DFT results

tetragonal Pd₅Cu₄ (I4/mmm, #139) by HSE06 (remark: doubtful: it includes the strain energy of another functional's geometry) => formation energy -0.16 eV/atom
monoclinic Mg₃HfZr₂N₆ (C2/m, #12) by r2SCAN => bulk modulus 195 GPa
orthorhombic TiVO₄ (Pca2₁, #29), Al at the vanadium position, 1 of 8 replaced by PBEsol => net spin moment of the cell 6 μB, largest spin moment on one atom 0.698 μB
orthorhombic TaWN₂ (Cmc2₁, #36), (010)-oriented surface, 8.7 Å thick by PBEsol => density of states within about 0.2 eV of the Fermi level 0.351 states/eV per atom
tetragonal RuNi₈ (I4/mmm, #139) by HSE06 => formation energy -0.07 eV/atom
hexagonal Y₆RuSb₂ (P6̄2m, #189) by r²SCAN+SOC (remark: doubtful: it includes the strain energy of another functional's geometry) => formation energy -0.79 eV/atom
Gd2Pd6In (P-3m1) by LDA+U => density of states within about 0.4 eV of the Fermi level 0.368 states/eV per atom, spin polarisation near the Fermi level 5.34 %, largest spin moment on one atom 6.917 μB
Fe6Co (I4/mmm), (110) surface, 7.9 Å film by r2SCAN => work function 4.92 eV
tetragonal TaMo (P4mm, #99), neutral N interstitial defect, 24-atom supercell, Ta-rich conditions by r2SCAN => formation energy -2.03 eV
orthorhombic Ba₂SO (Pnnm, #58) by r2SCAN => energy of mixing from BaO and BaS in the P63/mmc structure 113.0 meV/atom
hexagonal Ti₂Cu₃Al (P6₃/mmc, #194) by AM05 => density of states within about 0.4 eV of the Fermi level 0.962 states/eV per atom, spin polarisation near the Fermi level 17.43 %, largest spin moment on one atom 0.935 μB
orthorhombic Zr₃IrN (Cmcm, #63), neutral Zr-site vacancy (15-fold site), 30-atom cell, μ_i = μ_i(pure element) by PBEsol => formation energy 4.20 eV
orthorhombic MgSc₅Cu₃Ni₃ (Imm2, #44) by PBEsol => formation energy -0.34 eV/atom
hexagonal CaCuBi (P6₃mc, #186), (101̄0)-oriented surface, 15.9 Å thick by BEEF-vdW (remark: doubtful: it includes the strain energy of another functional's geometry) => surface energy 0.83 J/m2
tetragonal RbNa₂SbO₄ (I4̄2m, #121), (100)-oriented surface, 14.9 Å thick by r²SCAN+D3(BJ)-ATM => electron affinity 3.64 eV
MnVSb2O8 (Cmmm), (100) surface, 9.7 Å film by r2SCAN => density of states within about 0.2 eV of the Fermi level 0.221 states/eV per atom, spin polarisation near the Fermi level 95.33 %, largest spin moment on one atom 3.182 μB
delafossite AgAlO₂ (R3̄m, #166) by PBEsol => theoretical widest gap near the Fermi level 1.525 eV, theoretical gap between filled and empty levels 1.525 eV; vs observed: optical gap = 3.6 eV (powder, diffuse reflectance)
Zr₄N, (110) film, thickness of about 11 Å, with substitution of the outermost Zr by Sn by r2SCAN => work function 4.79 eV
ScV2 (I4/mmm), (101) surface, 9.0 Å film by rev-vdW-DF2 => work function 3.76 eV
LaAg2Al3 (P6/mmm), Zr substituting for La, 1 in 9 by r2SCAN (remark: doubtful) => substitution energy 1.86 eV
monoclinic Sr₄BiBr₅ (C2/m, #12) by PBEsol => hole mass (harmonic mean over directions) 0.429 m_e
triclinic ZnFePO₅ (P1̄, #2), neutral Fe interstitial, simulation box of 32 atoms by GAM (remark: doubtful: the moment doesn't fit the electron count, so bands are partly filled on this k-mesh) => net spin moment of the cell 4.23 μB, largest spin moment on one atom 3.795 μB
Pd6Cu2Ge (P-62m) by r²SCAN+D3(BJ)+SOC => density of states within about 0.2 eV of the Fermi level 0.429 states/eV per atom
tetragonal TaGa₂Al (I4/mmm, #139) by r2SCAN => theoretical band gap 0.00 eV
InGeS3 (C2/m), sheet, 2 layers by PBEsol+D3(BJ) => ionization energy 5.40 eV
hexagonal CsH (P6₃/mmc, #194), (101̄0)-oriented surface, 14.9 Å thick by r2SCAN => ionization energy 2.29 eV
rhombohedral SiP (R3̄m, #166), sheet, 3-layer by vdW-DF2 => electron affinity 4.27 eV
orthorhombic Ce₄Cu₃PtIn₂ (Amm2, #38) by HSE12s => theoretical band gap 0.00 eV
monoclinic RbTlO (C2/m, #12) by HISS+SOC => theoretical band gap 2.23 eV
tetragonal La₅Cu₄Zn (P4/mmm, #123), (110)-oriented surface, 10.2 Å thick by HSE06 => density of states within about 0.2 eV of the Fermi level 0.818 states/eV per atom
Co3Si, (100) film, about 8 Å thick, with Fe for the outermost Co by HSE12s (remark: doubtful: the cells may differ in a second way, such as a distortion that only some of them made, so their differences needn't come from the stated change) => largest spin moment on one atom 3.346 μB
trigonal TaMoSe₂Te₂ (P3m1, #156), As at the Te position (site 1 of 4), 1 of 12 replaced by HSE06 (remark: doubtful) => net spin moment of the cell 5.968 μB, largest spin moment on one atom 0.605 μB